According to r²SCAN, Heusler TiCo2Al [#225] has an average DOS within approximately ±0.4 eV of the Fermi level of 0.346 states/eV per atom, a spin polarization ratio near the Fermi energy of 86.38 % and a maximum spin magnetic moment on a single atom of 0.808 μB. As measured, TiCo2Al (Fm-3m) has an ordered moment of 0.35 μB (for Co).
At the HSE03 level, the neutral Ge vacancy (V_Ge) in BaAlGe [#194] (48-atom supercell) shows an average DOS within approximately ±0.4 eV of the Fermi level of 0.471 states/eV per atom.
At the r2SCAN+SOC level, Si substituting for Al (Si_Al) in MgLa2Al [#123] (substitution level 1/8) shows an average DOS within approximately ±0.4 eV of the Fermi level of 0.767 states/eV per atom.
According to LDA, Ca3LaZn8 [#143] has an average DOS within approximately ±0.4 eV of the Fermi level of 0.518 states/eV per atom.